First-principles data

SevenNet-l3i5 (machine-learned potential) run on HfZrAu10Ag4 [Cmmm] finished: V/N = 18.4 Å³/atom
DFT-PBEsol run on Li3NbO4 [C2/m] finished: V/N = 9.2 Å³/atom; vs experiment: volume = 9.39 Å³/atom (20 K, diffraction)
DFT-r2SCAN run on Ca5MgTe4S2 [C2/m] finished: V/N = 28.6 Å³/atom
SevenNet-0 (machine-learned potential) run on Ir3Co4 [I4/mmm] finished: V/N = 12.6 Å³/atom
rev-vdW-DF2 run on Ta3TeS [Cmcm] finished: V/N = 20.9 Å³/atom
DFT-PBEsol run on Pd5Zn [P4/mmm] finished: V/N = 14.3 Å³/atom
DFT-r2SCAN run on WIr [Cmmm] finished: V/N = 15.1 Å³/atom; vs experiment: WIr (Pmma): volume = 14.78 Å³/atom (diffraction)
SevenNet-l3i5 (machine-learned potential) run on BaCaMn4Bi4 [Pm] (remark: not the ground state; doubtful: it relaxed to a cell whose proportions differ from the given one's by over 8%) finished: V/N = 27.5 Å³/atom
DFT-r2SCAN run on Mg2GeSiO6 [Cc] finished: V/N = 10.5 Å³/atom
DFT-PBEsol run on CaNiSnGe2 [Fmm2] finished: V/N = 19.7 Å³/atom
SevenNet-0 (machine-learned potential) run on Ag2HgSiOTeSe2 [Cm] finished: V/N = 25.8 Å³/atom
DFT-PBEsol run on AlZrSe [P4/nmm] finished: V/N = 20.1 Å³/atom
DFT-PBEsol run on Sc3Cu4Si2 [P-62m] finished: V/N = 15.1 Å³/atom
DFT-HSE06 run on CsRbMg2P2 [P4mm] finished: V/N = 28.3 Å³/atom
PET-OMat-S (machine-learned potential) run on CuHgSI [Pna21] finished: V/N = 27.2 Å³/atom; vs experiment: volume = 26.18 Å³/atom (diffraction)
rMS-RPBEl run on Ba3ScTi2O9 [P-3m1] (remark: doubtful) finished: V/N = 13.7 Å³/atom